{"compound": "WN", "space_group": "I4/mmm", "method": "PBE+D3(BJ)", "density of states N(E) averaged over approximately EF ± 0.2 eV [states/eV per atom]": 0.404, "Fermi-surface average of vF [10⁵ m/s]": 3.734}
{"compound": "L12 TaIr₃", "space_group": "Pm3̄m", "system": "+2.25% (001) biaxial strain", "measured": "unstrained TaIr3 (Pm-3m): volume = 14.70 Å³/atom (diffraction)", "method": "CHGNet 0.3.0 (machine-learned potential)", "atomic volume [Å³/atom]": 15.3}
{"compound": "half-Heusler YNiBi", "space_group": "F-43m", "system": "+3% biaxial strain in the (001) plane", "method": "GGA-PBE", "atomic volume [Å³/atom]": 23.8}
{"compound": "monoclinic HfTa₃Si₄", "space_group": "Pm", "method": "MACE-MPA-0 (machine-learned potential)", "min. optical phonon freq. at Γ (imag. as negative) [cm⁻¹]": 79.50}
{"compound": "orthorhombic TiTaSi₄", "space_group": "Pmma", "method": "GGA-PBE", "remark": "doubtful: it includes the strain energy of another functional's geometry", "E_f [eV per atom]": -0.40}
{"compound": "trigonal Al₃P₂As", "space_group": "P3m1", "system": "uniaxial strain ∥ [0001]: -1%", "method": "GGA-PBEsol", "min. optical phonon freq. at Γ (imag. as negative) [cm⁻¹]": 73.31, "mean clamped-ion dielectric constant": 8.697}
{"compound": "rock-salt CsF", "space_group": "Fm-3m", "system": "at 4 GPa", "method": "LDA", "harmonic average of the effective mass of holes over crystal directions [mₑ]": 1.463}
{"compound": "orthorhombic LaCoInGa", "space_group": "Cmmm", "method": "rSCAN", "theoretical band gap [eV]": 0.00}
{"compound": "orthorhombic MgCuP", "space_group": "Pnma", "system": "+3.6% shear deformation between [001] and [010]", "method": "GGA-PBE", "remark": "doubtful: the gap is so narrow that the bands may be crossed or inverted", "theoretical minimum direct band gap [eV]": 0.516}
{"compound": "tetragonal Co₅Ge₂Si₃", "space_group": "P4/mmm", "method": "rev-vdW-DF2", "density of states N(E) averaged over approximately EF ± 0.2 eV [states/eV per atom]": 0.661, "spin polarization around the Fermi energy [%]": -24.73, "maximum atom-resolved spin moment [μB]": 0.517}
{"compound": "hexagonal ScFeGe", "space_group": "P6̄2m", "method": "SevenNet-0 (machine-learned potential)", "atomic volume [Å³/atom]": 16.0}
{"compound": "monoclinic CdTiSi₂O₇", "space_group": "C2", "method": "GGA-PBE", "ρ_calc [g/cm³]": 4.208, "mean nearest-neighbour (NN) spacing [Å]": 1.718, "lattice constant a [Å]": 6.783, "unit-cell edge length b [Å]": 8.360, "lattice constant c [Å]": 4.681, "interaxial angle β in the conventional cell [°]": 102.4}
{"compound": "tetragonal LuNi₂B₂C", "space_group": "I4/mmm", "system": "+0.5% (110) biaxial strain", "method": "r²SCAN", "atomic volume [Å³/atom]": 10.5}
{"compound": "orthorhombic MgZnO₂", "space_group": "Pmn2₁", "method": "GGA-PBEsol", "energy per atom referenced to the Pmc21 atomic arrangement [meV/atom]": 2.059}
{"compound": "trigonal MnZnOS", "space_group": "P3m1", "system": "uniaxial strain ∥ [0001]: -2.25%", "method": "TASK", "magnetic moment per atom [μB per atom]": 1.25}
{"compound": "orthorhombic Pt₃Fe", "space_group": "Cmmm", "system": "+4.5% (001) biaxial strain", "measured": "unstrained Pt3Fe (Pm-3m): volume = 14.42 Å³/atom (diffraction)", "method": "PET-OMat-S (machine-learned potential)", "atomic volume [Å³/atom]": 15.8}